Computed values

tetragonal AgNiBa2N (P4/mmm, No. 123) by SOGGA → cell volume per atom 22.7 Å³/atom
orthorhombic magnesium orthosilicate (Cmc21, No. 36), +1.2% (001) biaxial strain by rigid-ion Morse (force field) → cell volume per atom 9.3 Å³/atom; vs lab value: unstrained Mg2SiO4 (Pnma): volume = 10.34 Å³/atom (diffraction)
cubic platinum monogermanide (P213, No. 198) by PBEsol → cell volume per atom 16.1 Å³/atom; vs lab value: PtGe (Pnma): volume = 16.08 Å³/atom (diffraction)
TaW2MoSi8 (Pmmm) by r2SCAN → cell volume per atom 13.7 Å³/atom
monoclinic strontium hafnate (C2/m, No. 12) by PET-OMat-S (machine-learned potential) → cell volume per atom 15.4 Å³/atom
orthorhombic Al4GeHfO10 (Amm2, No. 38) by SevenNet-0+D3(BJ) (machine-learned potential) → cell volume per atom 10.6 Å³/atom
orthorhombic silicon carbide (I212121, No. 24), -0.5% (001) biaxial strain by r2SCAN → cell volume per atom 10.9 Å³/atom; vs lab value: unstrained SiC (51-layer polytype, R3m): volume = 10.34 Å³/atom (diffraction)
trigonal RuNb2HfN4 (P3m1, No. 156) by r2SCAN → cell volume per atom 11.0 Å³/atom
tetragonal Pt4Nb (I4/m, No. 87) by MACE-MPA-0 (machine-learned potential) → cell volume per atom 16.0 Å³/atom
hexagonal La2Cu2GeSn (P-6m2, No. 187) by LDA → cell volume per atom 22.0 Å³/atom
trigonal Al2GaIn3Sb6 (P3m1, No. 156) by r2SCAN → cell volume per atom 32.2 Å³/atom
cubic Ti3Ge (Pm-3m, No. 221) by PBEsol → cell volume per atom 15.5 Å³/atom